Calculated properties

Compound & Symmetry & System & Functional & Remark & Highest zone-center phonon [cm-1] & measured \\
\hline
tetragonal BCl & P42/nmc & at 1.5 GPa & PET-OMat-S+D3(BJ) (machine-learned potential) & without LO-TO splitting & 1396 & BCl (P42/nmc) at ambient pressure: highest zone-centre phonon 1302 cm⁻¹ (Raman and infrared spectroscopy) \\
Cr3Si-type RhNb3 & - & +1% biaxial strain in the (111) plane & PBEsol & without LO-TO splitting & 280 & - \\
Ta2NbN3 & P-62c & - & PET-OMat-S (machine-learned potential) & without LO-TO splitting & 664 & - \\
CaMg2Cd3 & P4/mmm & - & MACE-MPA-0 (machine-learned potential) & without LO-TO splitting & 167 & - \\
tetragonal TaYAs & I4/mmm & +1.5% biaxial strain in the (001) plane & HSEsol & without LO-TO splitting & 219 & - \\
LiYPtSi & F-43m & - & r2SCAN & without LO-TO splitting & 344 & - \\
orthorhombic PdIr2Cr3Zr6 & Cmmm & - & PBEsol & without LO-TO splitting & 243 & - \\
orthorhombic AlGa2In2Sb5 & Imm2 & - & PET-OMAD-S+D3(BJ) (machine-learned potential) & without LO-TO splitting & 324 & - \\